| compound | symmetry | system | method | remark | result | experiment |
|---|---|---|---|---|---|---|
| Ge1 Ni1 Ru1 Si1 | No. 6 | - | SevenNet-l3i5 (machine-learned potential) | - | G_VRH 60.07 GPa; Young's modulus (Voigt–Reuss–Hill average) 162.1 GPa | - |
| CrB-type yttrium monosilicide | - | - | GGA-PBE | - | a 4.277 Å; b lattice parameter 10.55 Å; unit-cell parameter c 3.838 Å; D_calc 4.486 g/cm3; avg. NN distance rNN 2.729 Å; shortest interatomic contact 2.506 Å | a = 4.25 Å (on the paper's own axes), density = 4.53 g/cm³ (X-ray) |
| Cd1 Mg1 Se2 | No. 156 | (11-20) surface plane, 8.6 Å thick film | GGA-PBE | - | surface energy 0.31 J/m2 | - |
| indium nitride | - | thin (110)-oriented layer, about 11 Å thick, with aluminum in place of the outermost indium | LAK | - | valence band maximum below the vacuum level 5.49 eV | - |
| Cd1 Mg1 S1 Se1 | No. 156 | (11-20) surface plane, 4.2 Å thick film | PBE+D3(BJ) | - | valence band maximum below the vacuum level 6.26 eV | - |
| beta-silicon nitride | - | - | HSE03 | - | computed largest Eg near the Fermi energy 5.510 eV; computed HOMO-LUMO gap 5.510 eV | Si3N4 (amorphous): band gap = 5.0 eV (approximate value) |
| B1 Hf1 N1 Ti1 | No. 160 | - | GGA-PBE | - | ΔHf -1.11 eV per atom | - |
| Os1 Pt4 | No. 166 | (10-11) surface plane, 7.1 Å thick film | DFT-LDA | - | electronic DOS in a window of about ±0.2 eV centered on the Fermi energy 1.344 states/eV per atom | - |
| Ge2 Pd1 Pt1 | No. 26 | (0 1 0) surface plane, 18.4 Å thick film | GGA-PBEsol | - | surface energy 1.84 J/m2 | - |
| LiNbO3-type lithium tantalate | - | - | GGA-PBE | - | V/N 10.8 A^3/atom | volume = 10.57 Å³/atom (293 K, diffraction) |
| Sc4AlGaN6 | Cm | - | GGA-PBEsol | - | ΔHf -1.55 eV per atom | - |
| G-phase Ti6Ni16Ge7 | - | neutral Ge-site vacancy (site 2 of 2), supercell size: 29 atoms, reference: pure elements | r²SCAN | - | formation energy E_f 2.43 eV | - |
| Cd2 Mg1 Se1 Te2 | No. 156 | (11-20) surface plane, 9.1 Å thick film | WC | doubtful: it includes the strain energy of another functional's geometry | surface energy 0.32 J/m2 | - |
| zinc silicon nitride | No. 156 | - | GGA-PBE | doubtful | ΔHf -0.45 eV per atom | - |
| Co1 Hf1 Ni1 Si2 | No. 119 | (1 0 0) surface plane, 5.6 Å thick film | GGA-PBE | - | workfunction 4.57 eV | - |
| ScSbSeTe2 | R3m | sheet, 3 layers | PBE+D3(BJ) | doubtful | electronic DOS in a window of about ±0.2 eV centered on the Fermi energy 0.213 states/eV per atom | - |
| Ge5Si3 | Cm | Al substituting for Ge (site 3 of 5), 1 in 20 | SevenNet-l3i5 (machine-learned potential) | - | energy of substitution 0.29 eV | - |
| rocksalt strontium telluride | No. 225 | - | GGA-PBEsol | - | G_VRH 21.80 GPa; Young's modulus (Voigt–Reuss–Hill average) 54.34 GPa; C11 86.43 GPa; C12 10.37 GPa; C44 14.75 GPa; ν_VRH 0.246 | - |
| IrPd | R-3m | (11-20) surface, 6.8 Å film | PET-OMat-S (machine-learned potential) | - | surface energy 2.07 J/m2 | - |
| Co1 Ni1 Pd1 | No. 156 | (11-20) surface plane, 6.6 Å thick film | GGA-PBE | - | workfunction 4.53 eV | - |
| Ca1 Mn2 P2 | No. 164 | (11-20) surface plane, 5.6 Å thick film | GGA-PBEsol | - | magnetic moment per atom 0.87 Bohr magnetons per atom | - |
| r-boron nitride | - | - | non-SCC DFTB+LJ (tight binding) | - | hole conductivity effective mass (directional harmonic mean) 0.960 m0 | - |
| Pt2Si3 | P63/mmc | (0001) surface, 18.1 Å film | r²SCAN | doubtful: it includes the strain energy of another functional's geometry | surface energy 1.25 J/m2 | - |
| TaNbC2 | P-6m2 | neutral C vacancy (next to 2 Nb and 3 Ta), 32-atom cell, from the pure elements | PET-OMat-S (machine-learned potential) | - | formation energy E_f 1.59 eV | - |
| cubic CaZrO3 | Pm-3m | Nb substituting for Zr, 25% Nb | HSE | - | computed largest Eg near the Fermi energy 4.220 eV; computed HOMO-LUMO gap 0.000 eV | - |
| Mg5 O6 Zn1 | No. 157 | neutral Mg-site vacancy (site 2 of 2), supercell size: 36 atoms, reference: pure elements | r²SCAN | - | formation energy E_f 9.12 eV | - |
| Mo3 S3 Te5 V1 | No. 6 | - | rVV10 | - | ΔHf -0.42 eV per atom | - |
| 4H hexagonal silver | - | (0001) surface plane, 4.7 Å thick film | GGA-PBEsol | - | surface energy 0.97 J/m2 | Ag (Fm-3m): mean surface energy = 1.14 J/m² (crystal-vapor) |
| CsCl-type MgAg | - | (1 1 0) surface plane, 13.9 Å thick film | PBEsol+D3 | - | electronic DOS in a window of about ±0.2 eV centered on the Fermi energy 0.360 states/eV per atom | - |
| CdZn5S5O | P3m1 | - | SevenNet-0 (machine-learned potential) | - | ΔHf -0.80 eV per atom | - |
| Cd1 O8 Sn2 Zn3 | No. 6 | neutral Zn-site vacancy (site 1 of 3), supercell size: 28 atoms, reference: pure elements | GGA-PBEsol | - | formation energy E_f 4.72 eV | - |
| Cu2 Zn1 | No. 63 | (0 0 1) surface plane, 7.4 Å thick film | revPBE+D3(BJ) | - | workfunction 4.42 eV | - |